First-principles data

Experimentally, unstrained GaN (P63mc) has an electron mass of 0.22 m_e (300 K, experimental literature value). Within r²SCAN, rock salt GaN (+0.8% uniaxial strain along [111]) is found to have a CBM effective mass of 0.24 mₑ.
rhombohedral Na2NbPO6 (#155) was studied in GGA-PBEsol, where its CBM effective mass equals 1.09 mₑ.
orthorhombic Al4P2AsSb (#25) was studied in r²SCAN, where its CBM effective mass equals 0.27 mₑ.
berlinite-type GaPO4 (+2.4% biaxial strain in the (0001) plane) was studied in GGA-PBE, where its CBM effective mass equals 0.52 mₑ.